How well do first-principles methods describe Cu2Mg2(PO4)2(OH)2·5H2O (C2/c)?

Density. Calculations give 2.85 g/cm³ with r2SCAN+U+rVV10 and 2.85 g/cm³ with r2SCAN+rVV10. In the lab it is 2.782 g/cm³ (nissonite, X-ray density), 2.74 g/cm³ (nissonite, calculated from unit cell, X-ray) and 2.73 g/cm³ (nissonite).

Volume. Calculations give 8.65 Å³/atom with r2SCAN+U+rVV10 and 8.65 Å³/atom with r2SCAN+rVV10. Measurements give 8.86 Å³/atom (diffraction).